DFT results

* CdI2-type HfSe2: HSE06+D3(BJ) theoretical band gap Eg 0.77 eV; vs experimental value: band gap 1.22 eV (CdI2-type layered hexagonal, single crystal, 300 K, optical absorption)
* TiGeSi2O8 in Immm, (001) biaxial strain, ε = -0.8%: DSH theoretical band gap Eg 5.01 eV